Computed values

[LDA] MnRh₂Al₃ (P4/mmm), +1.5% (001) biaxial strain, out-of-plane dimension fixed: density of states within about 0.2 eV of the Fermi level = 0.482 states/eV per atom, spin polarisation near the Fermi level = -65.88 %, largest spin moment on one atom = 1.482 μB, energy relative to the unstrained cell = 8.124 meV/atom, mean in-plane stress, positive in tension = 6.795 GPa
[r²SCAN] ilmenite nickel titanate (R-3), uniaxial strain ε = +3% along [1-100] (remark: not the ground state): net magnetic moment = 0.4 μB per atom [measured: unstrained NiTiO3 (R-3): saturation moment per atom 0.446 μB (in a saturating field, 1.5 K, pulsed-field magnetisation)]
[BLYP] GeSi₄ (I-4m2) (remark: without LO-TO splitting): highest zone-center phonon frequency = 470 cm⁻¹
[r²SCAN] Sc₅In₃N₈ (R-3m): volume = 12 Å³ per atom
[optB88-vdW] NbReSe₂Te₂ (P3m1): formation energy = -0.3 eV per atom
[AM05] HfWN2 (P-6m2): density of states within about 0.4 eV of the Fermi level = 0.410 states/eV per atom
[PET-MAD-S 1.6 (machine-learned potential)] cadmium selenide (CdSe) (R3m), uniaxial strain ε = -3% along [1-100]: volume = 29 Å³ per atom [measured: unstrained CdSe (P63mc): volume 28.05 Å³/atom (diffraction)]
[HSE06] Cd4PbSTe4 (R3m): calculated smallest direct gap = 1.195 eV, hole mass (harmonic mean over directions) = 0.385 m_e